## ZnMgO<sub>2</sub> in P3m1, #156
PBEsol+D3 results
remark: doubtful
direction-averaged hole mass m<sub>h</sub> (harmonic mean): 0.755 m₀

## rock-salt lithium chloride in Fm-3m, #225
PW91 results
remark: doubtful
direction-averaged hole mass m<sub>h</sub> (harmonic mean): 1.141 m₀

## ZnPbS<sub>2</sub> in P-4m2, #115
GLLB-SC results
direction-averaged hole mass m<sub>h</sub> (harmonic mean): 0.639 m₀

## zinc-blende ZnS, +2% [110] uniaxial strain
PBEsol results
direction-averaged hole mass m<sub>h</sub> (harmonic mean): 0.356 m₀
G<sub>VRH</sub>: 34.49 GPa
Hill-averaged Young's modulus: 90.00 GPa
energy relative to the unstrained structure: 1.838 meV/atom
ν<sub>VRH</sub>: 0.305
measured: unstrained ZnS (F-43m): shear modulus = 30.9 GPa (isotropic average of measured elastic constants), Poisson's ratio = 0.32 (295 K, Voigt-Reuss-Hill average of measured elastic constants); unstrained ZnS (zincblende, F-43m): hole mass = 0.59 m_e (300 K), Young's modulus = 75 GPa